Calculated properties

r2SCAN+D4 predicts that GdAs in Fm-3m has an average volume per atom of 25 Å³ per atom. Measurements on GdAs (Fm-3m) find a volume of 25.08 Å³/atom (diffraction).

GGA-PBE predicts that tetragonal AuCsI<sub>3</sub> perovskite in #139 has an average volume per atom of 45 Å³ per atom. As measured, AuCsI3 (I4/mmm) has a volume of 41.49 Å³/atom (297 K, diffraction).

r²SCAN gives α-MoSi<sub>2</sub> an average volume per atom of 13 Å³ per atom. Experimentally, it has a volume of 13.42 Å³/atom (diffraction).

vdW-DF-cx predicts that WOF4 in P-1 has an average volume per atom of 16 Å³ per atom. Experiment gives WOF4 (C2/m) a volume of 14.86 Å³/atom (diffraction).

MS2 predicts that L10 PtFe in #123 has an average volume per atom of 14 Å³ per atom. In experiments on PtFe (P4/mmm), the volume is 13.70 Å³/atom (diffraction).

vdW-DF2 predicts that tetragonal PbTl<sub>4</sub>Te<sub>3</sub> in #140 has an average volume per atom of 39 Å³ per atom. Experiment gives it a volume of 31.96 Å³/atom (diffraction).

rVV10 gives delta-Er<sub>2</sub>S<sub>3</sub> in #11 an average volume per atom of 24 Å³ per atom. As measured, Er2S3 (P21/m) has a volume of 22.95 Å³/atom (diffraction).

r²SCAN predicts that β-RuP4 in P-1 has an average volume per atom of 16 Å³ per atom. As measured, it has a volume of 15.44 Å³/atom (diffraction).

AM05 gives covellite CuS in P63/mmc an average volume per atom of 16 Å³ per atom. Experimentally, it has a volume of 17.04 Å³/atom (diffraction).

r2SCAN+rVV10 predicts that CsBi3Se5 in Pnma has an average volume per atom of 32 Å³ per atom. Experiment gives it a volume of 32.86 Å³/atom (293 K, diffraction).

BLYP predicts that monoclinic AuSe in #12 (remark: it relaxed far from the starting structure) has an average volume per atom of 68 Å³ per atom. In experiments on it, the volume is 23.02 Å³/atom (diffraction).

HSEsol gives Cs2ZnGe3S8 in P21/c (remark: it relaxed far from the starting structure) an average volume per atom of 28 Å³ per atom. Experiment gives Cs2ZnGe3S8 (P21/c) a volume of 27.55 Å³/atom (293 K, diffraction).

r²SCAN predicts that BaFe12O19 in P63/mmc has an average volume per atom of 11 Å³ per atom. In experiments on it, the volume is 10.55 Å³/atom (diffraction).

rVV10 gives AgPd(IO$_3$)$_3$ in P-1 an average volume per atom of 16 Å³ per atom. Experimentally, it has a volume of 15.61 Å³/atom (173 K, diffraction).

B3LYP gives B2 NiGa in Pm-3m an average volume per atom of 13 Å³ per atom. In the lab, NiGa (Pm-3m) shows a volume of 12.02 Å³/atom (diffraction).

revPBE predicts that NiSO4·H2O in C2/c has an average volume per atom of 10 Å³ per atom. In experiments on it, the volume is 9.50 Å³/atom (193 K, diffraction).

rVV10 predicts that 1T-HfTe<sub>2</sub> has an average volume per atom of 32 Å³ per atom.

BLYP predicts that celestine (SrSO4) in Pnma has an average volume per atom of 14 Å³ per atom. As measured, it has a volume of 12.83 Å³/atom (diffraction).

HSEsol predicts that rhombohedral Nb<sub>3</sub>Br<sub>8</sub> in #166 has an average volume per atom of 26 Å³ per atom. As measured, it has a volume of 25.64 Å³/atom (diffraction).

SCAN gives Pd(IO$_3$)$_2$ (palladium iodate) in Pbca an average volume per atom of 15 Å³ per atom. As measured, it has a volume of 14.76 Å³/atom (293 K, diffraction).

PBE+D3 predicts that LaV2Al20 in Fd-3m has an average volume per atom of 16 Å³ per atom. Measurements on LaV2Al20 (Fd-3m) find a volume of 16.99 Å³/atom (diffraction).

r²SCAN predicts that C49 ZrSi<sub>2</sub> has an average volume per atom of 17 Å³ per atom. Measurements on ZrSi2 (Cmcm) find a volume of 16.79 Å³/atom (diffraction).

r2SCAN, at 300 K with vibrations predicts that Re2C in P63/mmc has an average volume per atom of 12 Å³ per atom.

BLYP predicts that KAg11V4O16 in Pbca (remark: it relaxed far from the starting structure) has an average volume per atom of 16 Å³ per atom.